{"formula": "ZnRhYSi", "sg": "Cmcm", "xc": "r2SCAN meta-GGA", "formation energy [eV atom⁻¹]": -0.74}
{"formula": "Ru₅Ta₄", "sg": "P-1", "case": "no spin", "xc": "r2SCAN meta-GGA", "cell volume per atom [Å³/atom]": 15.5}
{"formula": "ordered Sn₀.₈₇₅Ge₀.₁₂₅O₂", "sg": "Immm", "xc": "the RPA on the volume (on r2SCAN's orbitals)", "equilibrium volume V0 within the random phase approximation (RPA) [Å³/atom]": 11.63}
{"formula": "Ga₂Se", "sg": "P-3", "xc": "r2SCAN+rVV10", "net magnetic moment μ [μ_B/atom]": 0.00}
{"formula": "GaZnCN₃", "sg": "Cc", "xc": "HSE06+D3", "calculated band gap [eV]": 3.68}
{"formula": "BiK₁₈P₅", "sg": "Cm", "xc": "HSE06 with spin-orbit coupling", "calculated band gap [eV]": 0.43}
{"formula": "Mg₃BaO₄", "sg": "P2₁/m", "xc": "r2SCAN meta-GGA", "cell volume per atom [Å³/atom]": 12.9}
{"formula": "SnPdGe", "sg": "P2₁/m", "xc": "r2SCAN meta-GGA", "mass density [g cm⁻³]": 8.03, "formation energy ΔEcp relative to the most competing phases [meV/atom]": 98, "atomisation energy per atom [eV atom⁻¹]": 3.98, "total density of states (TDOS) at EF [per eV per atom]": 0.37}
{"formula": "Pd₆FeTm", "sg": "P4/mmm", "xc": "r2SCAN meta-GGA", "formation energy [eV atom⁻¹]": -0.55}
{"formula": "Mn₂Ti₄O", "sg": "Fd-3m", "xc": "r2SCAN meta-GGA", "maximum local magnetic moment [μ_B]": 2.56, "magnetization [T]": 0.29, "Fermi-level spin polarization magnitude [%]": 11, "lowest energy among non-FM spin configurations, referenced to FM [meV per magnetic atom]": 25}
{"formula": "ZnCr₂N", "sg": "P6₃/mmc", "xc": "r2SCAN meta-GGA", "cell volume per atom [Å³/atom]": 11.6}
{"formula": "SrNaCsSi₄", "sg": "P2₁3", "xc": "r2SCAN meta-GGA", "net magnetic moment μ [μ_B/atom]": 0.00}
{"formula": "W₃N₅", "sg": "Cmcm", "xc": "r2SCAN meta-GGA", "maximum local magnetic moment [μ_B]": 0.44, "magnetization [T]": 0.00, "Fermi-level spin polarization magnitude [%]": 0.00, "lowest energy among non-FM spin configurations, referenced to FM [meV per magnetic atom]": -11}
{"formula": "tetragonal Mn₂B", "case": "double counting: fixed, bands: pbesol, kelvin: 600", "xc": "PBEsol+DMFT at 600 K with a fixed double counting", "DMFT magnetic-ion character of the band-edge states (lesser of the two edge values, 0 if there is no gap or a broad band defines it) [%]": 0.00}
{"formula": "Re₂Nb₂Ba₃O₁₂", "sg": "Pn-3m", "xc": "HSE06 hybrid DFT", "calculated direct band gap [eV]": 0.69, "mass density [g cm⁻³]": 7.50}
{"formula": "CsVN2", "sg": "Fd-3m", "xc": "r2SCAN+rVV10", "cell volume per atom [Å³/atom]": 17.8}
{"formula": "WSc₂MgO₄N₂", "sg": "P1", "xc": "r2SCAN meta-GGA", "calculated band gap [eV]": 3.18}
{"formula": "SnY₂BaSe₆", "sg": "Pnma", "xc": "r2SCAN meta-GGA", "cell volume per atom [Å³/atom]": 29.4}
{"formula": "HfGeS", "sg": "P4/nmm", "xc": "r2SCAN meta-GGA", "cell volume per atom [Å³/atom]": 17.4, "measured": "volume = 17.25 Å³/atom (diffraction)"}
{"formula": "Co₂MnZr₃O", "sg": "Fd-3m", "xc": "r2SCAN meta-GGA", "net magnetic moment μ [μ_B/atom]": 0.61}
{"formula": "ThFe2", "sg": "P63/mmc", "case": "(10-12) surface", "xc": "r2SCAN meta-GGA", "surface formation energy [J m-2]": 1.62}
{"formula": "Sn₂SbO₆", "sg": "P2₁/c", "xc": "r2SCAN+rVV10", "formation energy [eV atom⁻¹]": -1.81}
{"formula": "AlV2O4", "sg": "I41md", "xc": "HSE06 hybrid DFT", "calculated band gap [eV]": 1.27}
{"formula": "Ti2MnCo", "sg": "Fm-3m", "xc": "r2SCAN meta-GGA", "net magnetic moment μ [μ_B/atom]": 0.00}
{"formula": "epsilon1-Cu₃Ge", "sg": "Pmmn", "case": "(0 1 0)-oriented surface", "xc": "r2SCAN meta-GGA", "surface formation energy [J m-2]": 1.08}
{"formula": "B2 CuPd", "case": "(1 1 0)-oriented surface", "xc": "PET-MAD, on structures that it relaxed and DFT didn't", "remark": "on (110), next to Cu and Pd", "MLIP energy of adjacent coadsorbed H₂ fragments (MLIP-relaxed structures) [eV]": -0.96}
{"formula": "Ti₂GeO₂", "sg": "C2/m", "xc": "r2SCAN meta-GGA", "remark": "the magnetic order is undecided", "maximum local magnetic moment [μ_B]": 0.18, "magnetization [T]": 0.00, "Fermi-level spin polarization magnitude [%]": 0.00, "lowest energy among non-FM spin configurations, referenced to FM [meV per magnetic atom]": -1}
{"formula": "In₃ScSe₆", "sg": "P3m1", "xc": "r2SCAN+rVV10", "mass density [g cm⁻³]": 5.33, "formation energy ΔEcp relative to the most competing phases [meV/atom]": 12, "atomisation energy per atom [eV atom⁻¹]": 3.82}
{"formula": "GeSe₃S", "sg": "P-1", "xc": "r2SCAN+rVV10", "cell volume per atom [Å³/atom]": 27.3}
{"formula": "Tb₄Fe₂Ni₂C₄H", "sg": "P4₂/mmc", "xc": "r2SCAN meta-GGA", "mass density [g cm⁻³]": 8.13, "formation energy ΔEcp relative to the most competing phases [meV/atom]": 69, "total density of states (TDOS) at EF [per eV per atom]": 0.25}
{"formula": "MnCoGe", "sg": "P63mc", "xc": "r2SCAN meta-GGA", "remark": "the magnetic order is undecided", "net magnetic moment μ [μ_B/atom]": 1.46, "measured": "MnCoGe (Pnma): saturation moment per atom = 1.29 μB (polycrystal, 2 K, magnetometry to 7 T)"}
{"formula": "SiCN₂", "sg": "Pmn2₁", "case": "(1 1 2)-oriented surface", "xc": "r2SCAN meta-GGA", "surface formation energy [J m-2]": 0.64}